Calculated properties

When hexagonal Zr6PtSb2 (zirconium platinum antimonide) [P-62m] ((11-20) biaxial strain, ε = +1.2%) is calculated with r²SCAN, the computed band gap is 0.0 eV.
When monoclinic Ta-V-Fe-Co compound Ta2VFeCo2 [C2/m] is calculated with HSE06, the computed band gap is 0.0 eV.
We ran optB88-vdW on tetragonal LaHfAs (lanthanum hafnium arsenide) [P4/nmm] and found that its average volume per atom is 25 A^3/atom.
When tetragonal HfZrGe2 (hafnium zirconium germanide) [P4/mmm] is calculated with LDA, the Debye characteristic temperature from elastic data is 304.5 K.
When orthorhombic tin monosulfide [Pnma] (uniaxially strained by +2.4% along [001]) is calculated with PBEsol, the average volume per atom is 24 A^3/atom. When unstrained SnS (Pnma) is measured, the volume is 24.54 Å³/atom (diffraction).
When rhombohedral CaSc2SnO6 (calcium scandium tin oxide) [R3] is calculated with DD-r2SCANH, the computed band gap is 6.5 eV.
We ran r²SCAN on Ga3AsSb2 [P3m1] (at 4 GPa) and found that its N(E) within ~0.2 eV of EF is 0.016 states/eV per atom.
When hexagonal MoVTe4 (molybdenum vanadium telluride) [P-6m2] is calculated with r2SCAN+rVV10 (remark: without LO-TO splitting), the highest-frequency Γ mode without LO–TO splitting is 305 cm^-1.
When tetragonal V-Ir-Rh compound V2IrRh5 [I4/mmm] is calculated with PET-OMAD-S (machine-learned potential), the GH is 172.2 GPa, the E_VRH is 428.1 GPa, the highest Γ-point phonon frequency of the simulation cell is 277.6 cm^-1, the excess enthalpy over a mechanical mixture of Pm-3m VIr3 and Pm-3m VRh3 is -3.343 meV/atom, the Poisson's ratio (Voigt–Reuss–Hill average) is 0.243 and the longitudinal sound speed in the polycrystalline material is 6.334 km s⁻¹.
When trigonal CsScS2O8 [P-3m1] is calculated with HSE06, the computed band gap is 6.3 eV.
When rhombohedral Cd5ZnSSe5 [R3] is calculated with r²SCAN, the hole effective mass (harmonic mean over directions) is 0.305 m_e.
When CaPbTeBr2 [P2/m] is calculated with LDA, the hole effective mass (harmonic mean over directions) is 0.750 m_e.
When rhombohedral Mg3InGe8 (magnesium indium germanide) [R-3m] is calculated with AM05, the computed band gap is 0.0 eV.
We ran rVV10 on rhombohedral NbBSe [R-3m] (+1.5% [1-100] uniaxial strain, lateral dimensions fixed) and found that its softest optical mode frequency at q = 0 (negative if unstable) is 96.00 cm^-1.
We ran r2SCAN-L on B20 PtAl [P213] and found that its N(E) within ~0.2 eV of EF is 0.221 states/eV per atom.
We ran r²SCAN on TaCu2In [Fm-3m] (+3% biaxial strain in the (110) plane, other dimensions held) (remark: without LO-TO splitting) and found that its highest-frequency Γ mode without LO–TO splitting is 169 cm^-1.
We ran MACE-MPA-0 (machine-learned potential) on tetragonal Ta4GeSi7 [P4mm] and found that its average volume per atom is 15 A^3/atom.
When rhombohedral Ga5PAsSb3 [R3m] (+1.5% [11-20] uniaxial strain, lateral dimensions fixed) is calculated with PET-OMat-S (machine-learned potential) (remark: without LO-TO splitting), the highest-frequency Γ mode without LO–TO splitting is 325 cm^-1.
We ran r2SCAN-L on tetragonal Cd-Y-Sn compound CdYSn2 [P4/mmm] and found that its N(E) within ~0.2 eV of EF is 0.437 states/eV per atom and its mean magnitude of the group velocity on the Fermi surface is 7.473 10⁵ m/s.
When tetragonal Pd-In-Ga compound Pd2InGa [P4/mmm] is calculated with MACE-MPA-0 (machine-learned potential), the formation energy from the elements is -0.5 eV per atom.
When tetragonal Zr-Sc-Ru-Pd compound Zr3Sc3Ru2Pd4 [I4/mmm] is calculated with TM, the computed band gap is 0.0 eV.
When tetragonal Mo2NiSi2 (molybdenum nickel silicide) [P4/mbm] is calculated with r2SCAN+rVV10, the average volume per atom is 13 A^3/atom.
When monoclinic InAl7N5AsP2 [Pm] is calculated with PET-OMAD-S (machine-learned potential), the average volume per atom is 14 A^3/atom.
We ran PBEsol+SOC on cubic Zr-Ir-Co-Al compound ZrIrCoAl [F-43m] ((001) biaxial strain, ε = -1.2%) and found that its N(E) within ~0.2 eV of EF is 0.406 states/eV per atom, its highest spin moment of any atom is 0.936 μB and its max. abs. orbital moment on a single atom is 0.014 μB.
We ran HSE03 on tetragonal RbMg4Sb3 (rubidium magnesium antimonide) [P4/mmm] and found that its computed lowest direct bandgap is 1.400 eV.
When tetragonal Mo-Hf-Fe-Al compound MoHfFeAl [P4mm] is calculated with HSE06, the magnetic moment per atom is 0.5 μ_B/atom.
We ran PET-OMat-S (machine-learned potential) on orthorhombic Zr2MoWGe4Si4 [C222] and found that its softest optical mode frequency at q = 0 (negative if unstable) is 88.81 cm^-1.
We ran PBEsol on B2 RuAl [Pm-3m] (-1% biaxial strain in the (110) plane) and found that its λep is 0.353 and its 300 K electron mean free path is 9.284 nm.
When tetragonal Ti-Al-Cu compound Ti2AlCu [P4/mmm] (with the lattice vectors of Ti2AlAg) is calculated with N12, the N(E) within ~0.2 eV of EF is 1.331 states/eV per atom, the mean magnitude of the group velocity on the Fermi surface is 2.737 10⁵ m/s and the highest spin moment of any atom is 0.000 μB.
We ran r²SCAN on monoclinic yttrium hafnate [C2/m] and found that its average volume per atom is 16 A^3/atom.
When orthorhombic lead(II) oxide [Pnma] (-3% biaxial strain in (100), no Poisson relaxation) is calculated with r2SCAN+rVV10 (remark: without LO-TO splitting), the highest-frequency Γ mode without LO–TO splitting is 531 cm^-1.
We ran r2SCAN+rVV10 on rhombohedral KYIn2Br6 (potassium yttrium indium bromide) [R3] (remark: doubtful) and found that its hole effective mass (harmonic mean over directions) is 4.228 m_e.